Calculated properties

Ti8VB18 [#191] by r2SCAN → bulk modulus B_0 264 GPa
KIn3Ta3WO12 [R-3m] by r2SCAN → bulk modulus B_0 143 GPa
Ti2TaC3 [#65] by r2SCAN → bulk modulus B_0 292 GPa
Sc2Hf14Ga5C10Br [P63/mmc] by r2SCAN → bulk modulus B_0 155 GPa
beta-Ag2Te [P21/c] by r²SCAN+rVV10 → bulk modulus B_0 38 GPa [experiment: bulk modulus = 66.48 GPa (monoclinic beta-Ag2Te, powder, 300 K, high-pressure XRD)]
PdAlO2 [#166] by r2SCAN → bulk modulus B_0 207 GPa
RuGe8Te2 [P-3m1] by r2SCAN → bulk modulus B_0 74 GPa
KLaTa2O7 [#91] by PBEsol → bulk modulus B_0 159 GPa